Calculated properties

At2Zn in I-42d was studied in PET-MAD-S 1.6 (machine-learned potential) (remark: doubtful: it relaxed to a cell whose proportions differ from the given one's by over 8%), where its bulk modulus equals 13 GPa.
C3HfTa2V in Cm was studied in DFT-r2SCAN, where its calculated band gap equals 0.0 eV.
ScNiGa in P-62m was studied in DFT-PBEsol, where its ΔH_f equals -0.7 eV/atom.
Within rVV10, C8H32N4O16P4 in I-4 (remark: without LO-TO splitting) is found to have a maximum zone-center phonon frequency (no LO-TO splitting) of 3248 1/cm.
As measured, unstrained GeV3 (Pm-3n) has a band gap of 0 eV (a metal, no gap). Within TM, GeV3 in Pm-3n (keeping the V3Sn lattice) is found to have a calculated band gap of 0.0 eV.
Li2HPS4 in P1 (-1% uniaxial strain along [100]) was studied in DFT-r2SCAN, where its average volume per atom equals 19 Å^3/atom.
Within DFT-r2SCAN, Br2FeI2Li in C2 (+1.5% biaxial (001) strain at constant perpendicular cell length) is found to have a largest on-site spin moment of 3.806 μB, an energy relative to the unstrained structure of 0.883 meV atom⁻¹ and a direction-averaged in-plane stress σ_ip (positive for tension) of 0.248 GPa.
MoNi8 in I4/mmm was studied in PET-OMat-S (machine-learned potential), where its average volume per atom equals 11 Å^3/atom.